Computed values

With PBEsol+D3(BJ), we obtain for CsCl-type LaHg a volume of 27.1 Å³ per atom. In the lab, it shows a volume of 28.25 Å³/atom (diffraction).
With MACE-MPA-0 (machine-learned potential), we obtain for rock-salt InP a volume of 21.1 Å³ per atom. Measurements on InP (F-43m) find a volume of 25.41 Å³/atom (diffraction).
Calculations on K₂FeSe₂O₆ (R-3m, rhombohedral) with r2SCAN meta-GGA yield a magnetic moment of 0.00 μB per atom.
Calculations on ordered Sc₀.₇₅Ga₀.₂₅N (Fmmm, orthorhombic) with r2SCAN meta-GGA yield an energy relative to the Pmmm order of 5.749 meV/atom.
Calculations on SiO2 (P6422) (+1% uniaxial strain along [11-20]) with PBE0@PBE yield a calculated smallest direct gap of 8.499 eV. Experiment gives unstrained SiO2 (P42/mnm) an optical gap of 8.75 eV (single crystal, 290 K, optical absorption threshold).
With GGA-PBE, we obtain for EuZnTe₂ (R-3m, rhombohedral) a formation energy of -0.83 eV per atom.
With MACE-MPA-0 (machine-learned potential), we obtain for Sr₂ScNbO₆ (Pmm2, orthorhombic) a volume of 13.9 Å³ per atom.
Calculations on HfSiC₂ (P6₃mc, hexagonal) (pressure: 2.5 GPa) with HSE06@PBE yield a calculated smallest direct gap of 1.815 eV.
With MACE-MPA-0 (machine-learned potential), we obtain for ordered Hg₀.₅Zn₀.₅S (P3m1, trigonal) (pressure: 1 GPa) a lowest optical phonon at the zone centre (negative if imaginary) of 46.40 cm⁻¹.
Calculations on Pd with r2SCAN meta-GGA yield a density of states within about 0.2 eV of the Fermi level of 2.134 states/eV per atom and a mean Fermi velocity of 2.801 10⁵ m/s.
Calculations on TiPtSe₄ (P2/m, monoclinic) with rVV10 yield a formation energy of -0.64 eV per atom.
Calculations on InAlPSb (P3m1) with GGA-PBEsol yield a calculated band gap of 0.00 eV.
Calculations on ordered K₁.₅Rb₁.₅Bi (P-6m2, hexagonal) with MACE-MPA-0 (machine-learned potential) yield a shear modulus (Hill average) of 3.49 GPa, a Young's modulus (Hill average) of 9.38 GPa, an elastic constant C11 of 15.03 GPa, an elastic constant C12 of 10.99 GPa, an elastic constant C13 of 4.43 GPa and an elastic constant C33 of 21.16 GPa.
Calculations on Sn3Si5 (Cmm2) with PET-OMat-S (machine-learned potential) yield a formation energy of 0.16 eV per atom.
Calculations on Li₄PCl (R-3m, rhombohedral) ((0001) in-plane biaxial strain of -4.5%, no out-of-plane cell relaxation) with GGA-PBEsol yield an energy relative to the unstrained cell of 21.71 meV/atom and a mean in-plane stress, positive in tension of -4.506 GPa.
With PET-OMAD-S (machine-learned potential), we obtain for Mg₂Cd₄Se₃Te₃ (P3m1, trigonal) a lowest optical phonon at the zone centre (negative if imaginary) of 19.15 cm⁻¹.
With r2SCAN meta-GGA, we obtain for TiN (cell parameters taken from TiC) (remark: without LO-TO splitting) a highest zone-center phonon of 452 cm⁻¹.
With DFT-LDA, we obtain for an ultrathin sheet of ordered FeSe₀.₅Te₀.₅ a largest spin moment on one atom of 0.000 μB.
With GGA-PBE, we obtain for In5GaP6 (P31m) a lowest optical phonon at the zone centre (negative if imaginary) of 54.80 cm⁻¹.
Calculations on TaWMo2P4 (P-6m2) with GGA-PBE yield a volume of 18.3 Å³ per atom.
Calculations on ordered Ge₀.₅Si₀.₅C (P-6m2, hexagonal) (+0.5% [0001] uniaxial strain) with vdW-DF-cx yield a calculated smallest direct gap of 1.391 eV.
Calculations on Tb9CoNi4Ge8 (Immm) with GGA-PBE yield a volume of 19.8 Å³ per atom.
With PBE+D3(BJ), we obtain for Mg3ZnO4 (P-43m) (-1.5% biaxial strain in the (001) plane) a volume of 12.1 Å³ per atom.
Calculations on ordered Cs₀.₅Na₁.₅S (C2/m, monoclinic) with HSE06 hybrid DFT yield a calculated smallest direct gap of 2.937 eV.
Calculations on LaYSc2O6 (P-3m1) with r²SCAN+rVV10 (remark: doubtful: it includes the strain energy of another functional's geometry) yield a formation energy of -3.86 eV per atom.
Calculations on Zr₂CN (C2/m, monoclinic) with PET-OMAD-S (machine-learned potential) yield a volume of 12.2 Å³ per atom.
Calculations on In₂Ga₃AlAs₆ (Cm, monoclinic) with HSE06@PBE yield a calculated smallest direct gap of 0.866 eV.
Calculations on ordered Sn₀.₇₅Ge₀.₂₅O (Cm, monoclinic) with GGA-PBE yield a calculated band gap of 1.33 eV.
With r2SCAN meta-GGA, we obtain for ordered Cs₃OI₀.₅Cl₀.₅ (P-6m2, hexagonal) a formation energy of -1.54 eV per atom.
Calculations on PbZn₂Ge₂ (I4/mmm, tetragonal) with WC yield a density of states within about 0.2 eV of the Fermi level of 0.305 states/eV per atom.
Calculations on PtAl (R-3m, rhombohedral) with GGA-PBEsol yield a density of states within about 0.2 eV of the Fermi level of 0.271 states/eV per atom, a mean Fermi velocity of 9.673 10⁵ m/s and an energy relative to the P213 structure of 261.7 meV/atom.
Calculations on ordered InTe₀.₂₅Se₀.₃₇₅S₀.₃₇₅ (Pm, monoclinic) with PBE+D3(BJ) yield a formation energy of -0.46 eV per atom.